crystal	space group	system	theory	volume per atom [Å³/atom]	observed
ThAuSi	P-6m2, no. 187	-	DFT (r2SCAN)	22	volume 21.81 Å³/atom (diffraction)
Y2Co3Ni	R-3m, no. 166	-	DFT (r2SCAN)	16	-
Ta2Ni2BP	P21/m, no. 11	-	DFT-PBE	12	-
tetragonal magnesium metasilicate garnet	-	-	DFT (r2SCAN)	9	MgSiO3 (Pbca): volume 10.42 Å³/atom (diffraction)
Ta2Nb5C3Te8	P-3m1, no. 164	-	DFT-PBE	23	-
FeCr3S6	I41/amd, no. 141	-	DFT (r2SCAN)	18	-
BaCu2Ge2	I4/mmm, no. 139	nonmagnetic calculation	DFT (r2SCAN)	20	-
CdPtSn2O6	Cmmm	-	hybrid DFT (HSE06)	12	-
Co2Fe2O7	C2	-	r2SCAN+U	13	-
Sr2Mn2NiAs3	P63/mmc, no. 194	-	DFT (r2SCAN)	22	-
C3H4N2I	P-1, no. 2	-	r2SCAN+D4	14	-
yttrium tetraboride	P4/mbm, no. 127	-	DFT-PBE	10	volume 10.16 Å³/atom (diffraction)
B20 nickel monosilicide	P213, no. 198	-	DFT-PBE	12	NiSi (Pnma): volume 12.09 Å³/atom (diffraction)
Cs3InH6	Fm-3m	-	DFT (r2SCAN)	22	-
Pa3Ge7Si2	P4/mmm, no. 123	-	DFT (r2SCAN)	19	-
CoCrGe2O6(OH)2	P1, no. 1	-	DFT (r2SCAN)	8	-
La3Mn2Si2H4	I4/mmm, no. 139	-	DFT (r2SCAN)	17	-
Mn8Co3Ni3Cu2	Pm-3m, no. 221	-	DFT (r2SCAN)	12	-
LaZnPO	P4/nmm, no. 129	-	DFT (r2SCAN)	18	-
TcO(SO4)·H2O	C2/m	-	DFT (r2SCAN)	12	-
CdMn3O4	Pm-3m	-	r2SCAN+U	12	-
Nb2Be15Ga2	R-3m, no. 166	-	DFT (r2SCAN)	10	-
Ba3In2O5Cl2	I4/mmm, no. 139	-	r2SCAN+rVV10	19	volume 18.64 Å³/atom (diffraction)
EuB3C3	Pm-3n	-	DFT-PBE	8	-